Computed values

compound; space group; case; functional; remark; result; experiment
SrVO3; P21/m; Sb on the vanadium site (Sb_V), sublattice concentration 1/6; PBEsol; -; "calculated widest gap in the density of states around E_F 1.222 eV; calculated energy of the lowest unoccupied state relative to the highest occupied state 0.229 eV"; -
CsH4AlO2F4; C2/c; -; HSE06; -; "calculated widest gap in the density of states around E_F 8.567 eV; calculated energy of the lowest unoccupied state relative to the highest occupied state 8.567 eV"; -
ordered CdS0.25Te0.75; Amm2; Se on the S site (SeS), sublattice concentration 1/4; vdW-DF; -; "calculated widest gap in the density of states around E_F 0.410 eV; calculated energy of the lowest unoccupied state relative to the highest occupied state 0.410 eV"; -
LiCuAl2Se4; I-4; -; HSE06; -; "calculated widest gap in the density of states around E_F 3.019 eV; calculated energy of the lowest unoccupied state relative to the highest occupied state 3.019 eV"; -
monoclinic LaVO4; -; Lu on the La site (Lu_La), sublattice concentration 1/4; HSE06; -; "calculated widest gap in the density of states around E_F 5.155 eV; calculated energy of the lowest unoccupied state relative to the highest occupied state 5.155 eV"; undoped LaVO4 (monoclinic monazite, P21/c): band gap 3.5 eV (powder)
MoPO4; Cmcm; Mn on the Mo site (MnMo), sublattice concentration 1/8; r2SCAN; not the ground state; "calculated widest gap in the density of states around E_F 1.040 eV; calculated energy of the lowest unoccupied state relative to the highest occupied state 0.000 eV"; -
minium (Pb3O4); -; Ca on the Pb site (CaPb) (3-fold site), sublattice concentration 1/12; PBE0-1/3; doubtful: differences from other cells or methods may come from unequal k-meshes, smearings or other settings; "calculated widest gap in the density of states around E_F 3.255 eV; calculated energy of the lowest unoccupied state relative to the highest occupied state 3.255 eV"; undoped Pb3O4 (P42/mbc): band gap 2.1 eV (powder, optical)
MgCdZn2O4; Pmm2; neutral O vacancy (next to 2 Mg and 2 Zn), 32-atom cell; PBEsol; -; "calculated widest gap in the density of states around E_F 1.292 eV; calculated energy of the lowest unoccupied state relative to the highest occupied state 1.292 eV"; -
ZnAs2; P21/c; -; GW (G0W0 from r2SCAN); -; "calculated widest gap in the density of states around E_F 0.933 eV; calculated energy of the lowest unoccupied state relative to the highest occupied state 0.933 eV"; band gap 0.92 eV
Ba2SrCaTe4; P2/m; As substituting for Te (next to 3 Ba, 2 Ca and 1 Sr), 4.17% As; MN15; doubtful; calculated widest gap in the density of states around E_F 2.708 eV; -
TiIrCoSi; F-43m; Ge on the Si site (GeSi), sublattice concentration 1/8; r2SCANh; not the ground state; "calculated widest gap in the density of states around E_F 0.904 eV; calculated energy of the lowest unoccupied state relative to the highest occupied state 0.904 eV; net spin magnetisation per cell 16 Bohr magnetons; largest on-site spin moment 1.760 Bohr magnetons"; -
InAl3P2As2; P1; Sb on the P site (SbP) (next to 3 Al and 1 In), sublattice concentration 1/12; SCAN; -; "calculated widest gap in the density of states around E_F 1.386 eV; calculated energy of the lowest unoccupied state relative to the highest occupied state 1.386 eV"; -